DFT results

Formula	Space group	System	experiment	Functional	Remark	Result
Bi$_2$PdCs$_2$	#15	Ba incorporated on the Cs sublattice (18-fold site), 1-in-12 replacement	-	rev-vdW-DF2	doubtful: it includes the strain energy of another functional's geometry	ΔE$_{sub}$ -0.36 eV
VTi$_2$Hf$_2$Se$_{10}$	-	freestanding sheet	-	DFT-LDA	-	work function φ 5.56 eV
Sr$_3$GeO	#74	-	Sr3GeO (Pnma): volume 25.73 Å³/atom (diffraction)	HSE06 hybrid DFT	-	V/N 25.8 Å³ per atom
NbB2	P-3m1	Cl substituting for B, 1 in 36	-	r2SCAN meta-GGA	-	ΔE$_{sub}$ 8.53 eV
RhTiAs	#189	(10$\bar{1}$0) surface plane, film thickness 11.1 Å	-	r2SCAN meta-GGA	-	electronic density of states near the Fermi level (within about 0.2 eV) 0.804 states/eV per atom
Ga$_7$AsSb$_6$	#44	neutral Sb on the Ga site (site 2 of 4), pure-element reservoirs, 28-atom supercell	-	r2SCAN meta-GGA	-	formation energy 2.08 eV
La2Pd2Pb	P4/mbm	Ni substituting for Pd, 1 in 12	-	PET-OMat-S (machine-learned potential)	-	ΔE$_{sub}$ 1.02 eV
Au3Sn2Bi2	C2/m	(110) surface, 8.1 Å film	-	BEEF-vdW	doubtful: it includes the strain energy of another functional's geometry	surface energy γ 0.37 J/m^2
In2Ga3Al2Sb7	Imm2	neutral Ga vacancy (site 1 of 3), 28-atom cell, from the pure elements	-	PET-OMat-S (machine-learned potential)	-	formation energy 1.95 eV
Rh$_3$YP	#107	(100) surface plane, film thickness 5.9 Å	-	PET-OMAD-S (machine-learned potential)	-	surface energy γ 1.80 J/m^2
Ti4Ag3	I4/mmm	-	-	vdW-DF-cx	-	electronic density of states near the Fermi level (within about 0.4 eV) 0.672 states/eV per atom
NaIBr3	P-1	(100) surface, 11.1 Å film	-	r2SCAN meta-GGA	doubtful: it includes the strain energy of another functional's geometry	surface energy γ 0.13 J/m^2
GaIn$_5$As$_2$Sb$_4$	#5	(100) surface plane, film thickness 20.1 Å	-	DFT (PBEsol)	-	surface energy γ 0.45 J/m^2
InCaO$_2$Cl	#12	neutral Cl vacancy, pure-element reservoirs, 30-atom supercell	-	optB86b-vdW	doubtful: it includes the strain energy of another functional's geometry	formation energy 4.22 eV
D023 zirconium trialuminide	#139	-	formation enthalpy -206.4 kJ/mol (D023 tetragonal (tI16), 298 K, solution calorimetry in liquid Al)	PET-OMat-S (machine-learned potential)	-	formation enthalpy -0.47 eV atom⁻¹
ZnHg$_4$S$_5$	#119	(100) surface plane, film thickness 4.1 Å	-	HSE12	-	calculated direct band gap 2.529 eV
BaMn2PAs	I4mm	(100) surface, 7.6 Å film	-	optB88-vdW	-	net magnetization 0.84 μB per atom
GaZn$_2$Ti$_3$	#123	-	-	r2SCAN+D3(BJ)+SOC	doubtful: it includes the strain energy of another functional's geometry	formation enthalpy -0.34 eV atom⁻¹
Fe2PtAu	-	(110) film, about 8 Å thick, with Li for the outermost Au	-	r2SCAN meta-GGA	-	net magnetization 1.69 μB per atom
Sn$_4$GeSSe$_9$	#1	-	-	rVV10	-	unit-cell edge length a 3.880 angstrom; cell length b 9.023 angstrom; c lattice constant 11.84 angstrom
Mn$_4$MoV$_5$	#123	-	-	r2SCAN+rVV10	-	formation enthalpy -0.14 eV atom⁻¹
InCs$_2$Br$_3$Cl$_2$	#8	-	-	r2SCAN meta-GGA	-	calculated energy gap 3.29 eV
ZnPt$_2$Ge$_2$	-	(11$\bar{2}$0) thin film, thickness ≈ 9 Å, indices referred to the ordered cell	-	HSE06 hybrid DFT	-	electronic density of states near the Fermi level (within about 0.2 eV) 0.212 states/eV per atom
SmCoIn$_{5}$	#123	V$_{\mathrm{In}}^{×}$ (12-fold site), 28-atom simulation cell, with respect to the elemental phases	-	BEEF-vdW	not the ground state; doubtful: it includes the strain energy of another functional's geometry	formation energy 0.99 eV